Simulation summary

* Sc3Ni4P4 (space group C2/m, monoclinic), neutral vacant P site (9-fold site), 33 atoms per supercell: r²SCAN avg. 1NN radial relaxation around the defect (+ outward, − inward) 0.027 Å, maximum displacement of a host atom from its unrelaxed position 0.221 Å
* Hf2Zn (space group I4/mmm, tetragonal), Zr substitutional on Hf, site fraction 1/18: HSE06 energy of substitution -0.01 eV
* CsKLaBiSe4 (space group P2/m, monoclinic): r²SCAN GH 18.73 GPa, Young's modulus E in the Hill approximation 47.59 GPa, ΔH_mix relative to Cs2LaBiSe4 (P2/m) and K2LaBiSe4 (P2/m) 23.66 meV atom⁻¹, Poisson's ratio (Hill) 0.271, aggregate compressional wave velocity VP 3.414 km s⁻¹, polycrystalline shear wave velocity 1.915 km s⁻¹
* TiMoMn4 (space group F-43m), Nb substituting for Ti, 1 in 4: r²SCAN lattice constant a 6.661 Å, doped-site bond distance d_avg, averaged over the 16 nearest neighbours 2.805 Å, volumetric strain based on volume per atom 0.611 %
* Pd2AgTe4 (space group I41/amd), Cl substituting for Te, 1 in 16: HSE06 density of states within about 0.4 eV of the Fermi energy 0.404 states/eV per atom
* Rb2LiIrH6 (space group P-3m1), (11-20) surface, 8.9 Å film: PBEsol surface formation energy 0.34 J m-2
* Ba2VO4 (space group I4/mmm, tetragonal): LDA formation enthalpy -3.21 eV atom⁻¹
* Ca3SnPb2Hg3O6Cl6 (space group Cm, monoclinic): MACE-MPA-0 (machine-learned potential) bulk modulus B 39 GPa
* Ca4Pd4As3P (space group Fmm2): PET-OMat-S (machine-learned potential) formation enthalpy -0.96 eV atom⁻¹
* CaPd2Sb (space group Pnma, orthorhombic), (110) facet, 7.8 Å thin film: HSE06 calculated band gap 0.00 eV
* SbVS4 (space group C2/m, monoclinic), free-standing 2D crystal, 2 monolayers: PBEsol+DMFT highest long-lived on-site d-electron moment in the paramagnetic (PM) phase 1.566 μ_B, largest instantaneous d-shell magnetic moment 2.175 μ_B, mass enhancement factor 3.385
* HfPdSi (space group Pnma): r²SCAN volume per atom 16.0 Å3/atom [measured: volume 16.05 Å³/atom (diffraction)]
* tetragonal strontium hafnate, Te substitutional on Hf, 12.5% Te substitution: HSE06 (remark: doubtful: the cell's symmetry or starting geometry may have kept it from a lower structure) lattice constant a 5.763 Å, unit cell dimension c 8.325 Å, doped-site bond distance d_avg, averaged over the 6 nearest neighbours 2.140 Å, volumetric strain based on volume per atom 1.048 %
* BaTiAs2O8 (space group P-3, trigonal), neutral Ti self-interstitial, 36-atom host supercell, chemical potentials taken from the elemental phases: HSE06 (remark: doubtful: it includes the strain energy of another functional's geometry) E_form -2.29 eV
* neptunium (space group P4/nmm, tetragonal), (100) facet, 4.6 Å thin film: r²SCAN surface formation energy 1.90 J m-2
* Cs2RbTcO4 (space group I-42m, tetragonal): HSE06 (remark: doubtful) hole effective mass mh* harmonically averaged over directions 8.777 m_0
* Ti3Rh4Pd (space group P4/mmm): r²SCAN calculated band gap 0.00 eV
* Pd3Sn (space group I4/mmm, tetragonal), (100) facet, 8.1 Å thin film: PBEsol work function 4.70 eV
* CuAlSeS (space group Cc, monoclinic): PBEsol static dielectric constant 9.5
* RbK2Mn2F7 (space group I4/mmm, tetragonal), Ga substitutional on Mn, site fraction 1/4: r²SCAN (remark: not the ground state; doubtful) unit cell dimension c 21.80 Å, doped-site bond distance d_avg, averaged over the 6 nearest neighbours 2.143 Å
* CoRhAs2P2 (space group Pc, monoclinic): r²SCAN calculated band gap 0.59 eV
* PbMn2Cl6 (space group P-31m, trigonal), (11-20) facet, 12.9 Å thin film: r²SCAN+rVV10 (remark: doubtful: the result may have an error that comes from the set-up or the analysis) maximum spin magnetic moment on a single atom 4.547 μ_B
* TiTaW2Co12 (space group Amm2, orthorhombic), Hf substitutional on W (site 1 of 2), site fraction 1/4: MACE-MPA-0 (machine-learned potential) energy of substitution -0.75 eV
* Ge2BiSb3Te8 (space group Pm), sheet, 1 layer: rev-vdW-DF2 hole effective mass mh* harmonically averaged over directions 0.422 m_0
* ordered Cd0.75Hg0.25Te (space group Amm2, orthorhombic): MS-PBEl ΔH_mix relative to CdTe (P42/mnm) and HgTe (P42/mnm) 3.975 meV atom⁻¹
* DyMn2Ge2 (space group I4/mmm): PBEsol+DMFT highest long-lived on-site d-electron moment in the paramagnetic (PM) phase 2.179 μ_B, largest instantaneous d-shell magnetic moment 2.766 μ_B
* ZrRuNiIn (space group F-43m, cubic), Sc substitutional on Zr, site fraction 1/8: r²SCAN+SOC density of states within about 0.4 eV of the Fermi energy 0.620 states/eV per atom
* Sr3In7Ga4 (space group P-1), Cd substituting for In (5-fold site), 1 in 14: r²SCAN density of states within about 0.4 eV of the Fermi energy 0.338 states/eV per atom
* Sb2STe2, neutral vacant S site (3-fold site) in a sheet, 40-atom host supercell, chemical potentials taken from the elemental phases: LDA (remark: doubtful: it includes the strain energy of another functional's geometry) E_form 1.80 eV
* Mo7Ni (space group Im-3m), neutral Ni vacancy, 32-atom cell, Mo-rich: PET-MAD-S 1.6 (machine-learned potential) E_form 2.76 eV
* Nb3Ir (space group Pm-3n, cubic), Bi substitutional on Ir, site fraction 1/8: r²SCAN+SOC density of states within about 0.4 eV of the Fermi energy 0.759 states/eV per atom
* LiNbO3-type magnesium titanate (space group R3c, rhombohedral), Ta substitutional on Ti, site fraction 1/8: LAK (remark: doubtful: it includes the strain energy of another functional's geometry) energy of substitution 1.44 eV